{"formula": "Ti3Si5C8", "sg": "P3m1", "case": "P substituting for Si (site 1 of 5), 5% P", "xc": "BEEF-vdW", "largest on-site spin moment [Bohr magnetons]": 0.074}
{"formula": "K4Re2OCl10", "sg": "Fmmm", "xc": "DFT (r2SCAN)", "remark": "not the ground state; doubtful: differences from other cells or methods may come from unequal k-meshes, smearings or other settings", "largest on-site spin moment [Bohr magnetons]": 0.480}
{"formula": "Fr2MoAgBr6", "sg": "Fm-3m, no. 225", "xc": "DFT-PBEsol", "largest on-site spin moment [Bohr magnetons]": 2.399}
{"formula": "triclinic copper tungstate", "sg": "P-1, no. 2", "xc": "hybrid DFT (HSE06)", "remark": "not the ground state", "largest on-site spin moment [Bohr magnetons]": 0.781, "measured": "ordered moment = 0.67 μB (triclinic cuproscheelite, for Cu)"}
{"formula": "MgCrF6", "sg": "P312, no. 149", "xc": "hybrid DFT (HSE06)", "largest on-site spin moment [Bohr magnetons]": 1.746}
{"formula": "MnCr2TiSe6", "sg": "R3, no. 146", "xc": "DFT (r2SCAN)", "largest on-site spin moment [Bohr magnetons]": 4.221}
{"formula": "La3CuO6", "sg": "Cmc21", "xc": "BEEF-vdW", "largest on-site spin moment [Bohr magnetons]": 0.782}
{"formula": "MoMnF5", "sg": "C2/c", "xc": "DFT-PBEsol", "largest on-site spin moment [Bohr magnetons]": 4.491}
{"formula": "nickel trifluoride", "case": "(11-20)-oriented film, about 10 Å thick, with Cl for the outermost F", "xc": "hybrid DFT (HSE06)", "largest on-site spin moment [Bohr magnetons]": 1.726}
{"formula": "Mn2GeI6", "sg": "P-31m", "case": "sheet, 1 layer", "xc": "r2SCAN+rVV10", "remark": "not the ground state", "largest on-site spin moment [Bohr magnetons]": 4.633}
{"formula": "Mg2V3O8", "sg": "C2/m, no. 12", "case": "(100) surface plane, 4.9 Å film", "xc": "HISS", "largest on-site spin moment [Bohr magnetons]": 0.851}
{"formula": "NaMoF6", "sg": "Fm-3m, no. 225", "case": "(001) surface plane, 4.2 Å film", "xc": "DFT (r2SCAN)", "largest on-site spin moment [Bohr magnetons]": 0.849}
{"formula": "Ce2NiGa10", "sg": "I4/mmm, no. 139", "case": "neutral gallium vacancy (site 2 of 4), 26-atom cell", "xc": "BEEF-vdW", "largest on-site spin moment [Bohr magnetons]": 0.912}
{"formula": "SrAgCrTe3", "sg": "P2_1/m, no. 11", "xc": "TASK", "largest on-site spin moment [Bohr magnetons]": 3.756}
{"formula": "LiAgMn2Zr2S8", "sg": "Imm2, no. 44", "xc": "DFT (LDA)", "remark": "not the ground state", "largest on-site spin moment [Bohr magnetons]": 3.713}
{"formula": "MnNi3Zn2", "sg": "P-3m1", "case": "(10-10) surface, 3.5 Å film", "xc": "hybrid DFT (HSE06)", "remark": "doubtful: the result may have an error that comes from the set-up or the analysis", "largest on-site spin moment [Bohr magnetons]": 4.145}
{"formula": "thallium cobalt trichloride", "sg": "P6_3/mmc, no. 194", "case": "(10-10) surface plane, 11.7 Å film", "xc": "DFT (r2SCAN)", "largest on-site spin moment [Bohr magnetons]": 2.588}
{"formula": "K2TiNbO6", "sg": "P4mm, no. 99", "xc": "HISS", "largest on-site spin moment [Bohr magnetons]": 0.550}
{"formula": "RuIrCo", "sg": "I4mm", "xc": "DFT (r2SCAN)", "remark": "doubtful", "largest on-site spin moment [Bohr magnetons]": 1.841}
{"formula": "TiMnPtAl", "sg": "F-43m, no. 216", "case": "(110) surface plane, 6.3 Å film", "xc": "r2SCAN+rVV10", "largest on-site spin moment [Bohr magnetons]": 4.208}
{"formula": "β-Mn3Al9Si", "xc": "PBEsol+SOC", "remark": "doubtful: the moment doesn't fit the electron count, so bands are partly filled on this k-mesh", "largest on-site spin moment [Bohr magnetons]": 1.164, "largest magnitude of the atomic orbital moment μL [Bohr magnetons]": 0.019}
{"formula": "Rb2CuCl2Br2", "sg": "Cmce, no. 64", "case": "(110) surface plane, 9.8 Å film", "xc": "LAK", "largest on-site spin moment [Bohr magnetons]": 0.553}
{"formula": "bismuth niobate", "sg": "C2/c, no. 15", "case": "tungsten at the niobium position, 1 in 4", "xc": "DFT (r2SCAN)", "remark": "doubtful: differences from other cells or methods may come from unequal k-meshes, smearings or other settings", "largest on-site spin moment [Bohr magnetons]": 0.450}
{"formula": "SnH2F2", "sg": "P21", "case": "In substituting for Sn, 1 in 6", "xc": "DFT-PBEsol", "remark": "doubtful: differences from other cells or methods may come from unequal k-meshes, smearings or other settings", "largest on-site spin moment [Bohr magnetons]": 0.409}